Calculations on GaCuCaSr (space group Amm2, #38) with r²SCAN yield a mean density of states in a window of roughly ±0.2 eV centred on EF of 0.783 states/eV per atom, an average vF of 4.212 10⁵ m/s, an isotropically averaged Drude plasma energy of 4.286 eV and a ρ × λ (directional average) of 14.87 10⁻¹⁶ Ω m². With PBEsol, we obtain for RbCsTeSe (space group P3m1, #156) a theoretical minimum vertical band gap of 1.040 eV. Calculations on LiTaIrAl (space group F-43m) (at 8 GPa) with r²SCAN yield a lowest zone-center optical phonon frequency (negative if imaginary) of 186.0 cm⁻¹, an average high-frequency dielectric constant of 18.39, a zero-frequency electronic refractive index (directional average) of 4.289 and a birefringence Δn (ne − no) of 0.000. With HISS, we obtain for CaGe2Ir2 (space group I4/mmm) a volume per atom of 18 Å^3/atom. Calculations on SnMnSr (space group P4/nmm, #129) with r²SCAN (remark: not the ground state) yield a net magnetic moment μ of 1.6 μB/atom. Calculations on InAuAt4 (space group I-4, #82) with r²SCAN yield a directionally averaged hole effective mass (harmonic mean) of 0.530 m₀. With PET-MAD-S 1.6 (machine-learned potential), we obtain for ZnCd3Mg2Se6 (space group P-4m2, #115) a K0 of 50 GPa. With HSE06, we obtain for Ga3In2BSb6 (space group Pmm2, #25) a formation energy from the elements of 0.0 eV atom⁻¹. With HSE06, we obtain for AlKS2 (space group R-3m, #166) (remark: without LO-TO splitting) a highest optical phonon frequency at Γ of 430 cm⁻¹. As measured, unstrained MnTe (NiAs type, P63/mmc) has an ordered moment of 5 μB (for Mn). With HSE06, we obtain for manganese(II) telluride (space group Cmc21, #36) (+2.4% biaxial strain parallel to (100)) a highest Gamma-point phonon wavenumber of the calculated cell of 182.5 cm⁻¹, a highest spin moment of any atom of 4.638 μ_B, a strain energy Es of 6.570 meV atom⁻¹ and an average in-plane stress (σxx + σyy)/2 (tensile > 0) of 1.368 GPa. Experiment gives SiO2 (P3121) a volume of 12.58 Å³/atom (diffraction). With HSE06, we obtain for silicon dioxide (space group P6322, #182) a volume per atom of 16 Å^3/atom. Calculations on Zn2Au2La (space group I4/mmm, #139) (uniaxial strain ε = +0.5% along [001]) with HSE06 yield a theoretical electronic band gap of 0.0 eV. Calculations on Sr2Zn3CdO6 (space group C2) (on the lattice of Ba2Zn3CdO6) with HSE06 yield a theoretical electronic band gap of 2.3 eV. Calculations on MoTl2O2S2 (space group C2/c, #15) with PBEsol yield a vt (polycrystal) of 0.921 km s⁻¹ and an elastic-constant Debye temperature TD of 108.1 K. With MACE-MPA-0 (machine-learned potential), we obtain for ordered Ge0.5Si3.5C (space group R3m, #160) a lowest zone-center optical phonon frequency (negative if imaginary) of 68.74 cm⁻¹. With N12-SX, we obtain for ordered Mg0.5Zn0.5Ag (space group Fm-3m, #225) a mean density of states in a window of roughly ±0.2 eV centred on EF of 0.229 states/eV per atom and an average vF of 15.25 10⁵ m/s. With MS2, we obtain for WC-type molybdenum phosphide (+0.5% biaxial strain parallel to (0001)) a mean density of states in a window of roughly ±0.2 eV centred on EF of 0.399 states/eV per atom, an average vF of 6.058 10⁵ m/s, a strain energy Es of 0.864 meV atom⁻¹ and an average in-plane stress (σxx + σyy)/2 (tensile > 0) of 1.883 GPa. With PBEsol, we obtain for Co4NiTa (space group F-43m, #216) a K0 of 238 GPa. With PBEsol, we obtain for NbW4C5 (space group Amm2, #38) an elastic-constant Debye temperature TD of 632.9 K. Calculations on ThNa2P2 (space group P-3m1, #164) (uniaxial strain ε = +4.5% along [0001]) with PBEsol (remark: without LO-TO splitting) yield a highest optical phonon frequency at Γ of 259 cm⁻¹. Calculations on half-Heusler RhMnSb with r²SCAN yield a mean density of states in a window of roughly ±0.4 eV centred on EF of 0.592 states/eV per atom, a spin polarization near EF of 4.66 % and a highest spin moment of any atom of 4.025 μ_B. With PBEsol, we obtain for Al3InSb2As2 (space group Cm, #8) (-0.8% biaxial strain parallel to (010)) (remark: without LO-TO splitting) a highest optical phonon frequency at Γ of 355 cm⁻¹. With SCAN, we obtain for ScInSb2Se2Te4 (space group Pm) (remark: doubtful: it includes the strain energy of another functional's geometry) a formation energy from the elements of -0.6 eV atom⁻¹. With LDA, we obtain for InScY2N4 (space group Pmmm, #47) an effective mass of electrons of 0.20 m₀.